DFT results

## Al2PAs (space group R3m, #160)
PBE+D4 results
theoretical band-gap energy: 1.3 eV

## coloradoite (HgTe), (110)-oriented surface, 6.9 Å thick
LDA results
theoretical band-gap energy: 0.7 eV
expt.: bulk HgTe (F-43m): band gap = 0.0 eV (300 K)

## (110)-oriented Cs2PdPt2Se4 surface (space group Fmmm, #69), 11.4 Å thick
GGA-PBEsol results
theoretical band-gap energy: 0.0 eV

## AlIn2GaP3As (space group Cm)
PBE+rVV10L results
theoretical band-gap energy: 0.7 eV

## TaNbP2 (space group Pc), (010) surface, 14.1 Å film
WC results
theoretical band-gap energy: 0.0 eV

## CdHg2Zn3Se3Te3 (space group P31m, #157)
PBE0 results
theoretical band-gap energy: 1.2 eV

## oP10-FeB4
WC results
theoretical band-gap energy: 0.0 eV
expt.: band gap = 0 eV (a metal, no gap)

## ScInGaAlN4 (space group P2/m, #10)
HSE06 results
theoretical band-gap energy: 3.1 eV